DFT results

Cs4Au2AsP (Amm2) was studied in PET-OMat-S+D3(BJ) (machine-learned potential), where its volume per atom equals 35 Å3/atom. Within r2SCAN, AlScO$_{3}$ perovskite (Pnma) is found to have a volume per atom of 9 Å3/atom. Experimentally, it has a volume of 9.30 Å³/atom (293 K, diffraction).